DFT results

GdY3Ga4O12 in Pm by HISS -> hole effective mass m_h* harmonically averaged over directions 1.254 m_e, largest local magnetic moment (spin contribution) 6.925 Bohr magnetons
bismuth selenide in P31c, -1% biaxial strain in the (10-10) plane by r2SCAN+rVV10 (remark: doubtful) -> hole effective mass m_h* harmonically averaged over directions 0.742 m_e; vs observed: unstrained Bi2Se3 (R-3m): hole mass 0.25 m_e (cyclotron mass, B perpendicular to c)
Rb4CsI5 in Immm by DFT (PBEsol) (remark: without LO-TO splitting) -> highest Γ-point phonon frequency 85 1/cm
IrCoSi in P4/nmm by HSE06 hybrid DFT (remark: doubtful: it includes the strain energy of another functional's geometry) -> formation enthalpy -0.28 eV/atom
Pt7Pd in Fm-3m, at 12 GPa by optB86b-vdW -> mean atomic volume 14.7 Å³/atom
TiCuAu in P6/mmm by WC -> near-Fermi-level density of states (DOS, window half-width ≈ 0.4 eV) 0.749 states/eV per atom
Hg2GeTe4 in I-4, -1% biaxial strain in the (100) plane by HSE06 hybrid DFT -> c 12.23 Å, volumetric mass density 7.048 g/cm3, mean nearest-neighbour distance 2.674 Å, min. Te–1NN distance 2.603 Å, longest Te–X distance (X = first-shell neighbor) 2.863 Å, (100) out-of-plane strain 0.980 %
AlB2-type chromium diboride in P6/mmm, +1% biaxial strain in the (0001) plane by AM05 -> mean atomic volume 7.4 Å³/atom; vs observed: unstrained CrB2 (P6/mmm): volume 7.82 Å³/atom (diffraction)